With PET-OMat-S (machine-learned potential), we obtain for hexagonal BeZnS$_2$ (P6$_3$mc) a frequency of the lowest Γ-point optical mode (negative values denote imaginary frequencies) of 65.00 cm^-1, a mean κ$_{lat}$ (T = 300 K) of 22.69 W/(m·K), a lattice thermal conductivity perpendicular to the c axis at 300 K of 24.97 W/(m·K), a lattice thermal conductivity κ$_L$ along c at 300 K of 18.12 W/(m·K) and a mean phonon thermal conductivity κ$_{ph}$ at 300 K, excluding phonon-isotope scattering of 24.16 W/(m·K).

Experiment gives ZnTe (F-43m) a band gap of 2.25 eV (cubic, 300 K). Calculations on cubic ZnTe with PBE0 yield a calculated band gap of 2.90 eV.

In experiments on SrC2 (I4/mmm), the volume is 19.09 Å³/atom (diffraction). Calculations on tetragonal SrC$_2$ (I4/mmm) with r2SCAN yield a cell volume per atom of 19.1 Å³/atom.

Experiment gives unstrained BN (F-43m) a volume of 5.91 Å³/atom (diffraction). Calculations on cubic BN ((111) biaxial strain, ε = +1%) with r2SCAN yield a cell volume per atom of 6.0 Å³/atom.

Calculations on rhombohedral Ti$_2$CAs (R-3m) with r2SCAN yield a cell volume per atom of 13.4 Å³/atom.

Calculations on chalcopyrite LiGaTe$_2$ (I-42d) with r2SCAN yield a m$_e$* of 0.51 m_e.

Calculations on Zn2SSe (P-4m2) (+4.5% biaxial strain in the (001) plane) with PBE+D3(BJ) yield a total energy per atom referenced to zero strain of 18.94 meV per atom and a direction-averaged in-plane stress σ$_{ip}$ (positive for tension) of 3.170 GPa.

Calculations on Hf2Pd (I4/mmm) (-1% biaxial strain in the (001) plane) with r2SCAN (remark: without LO-TO splitting) yield a highest phonon wavenumber at q = 0 (without LO–TO splitting) of 173 cm^-1.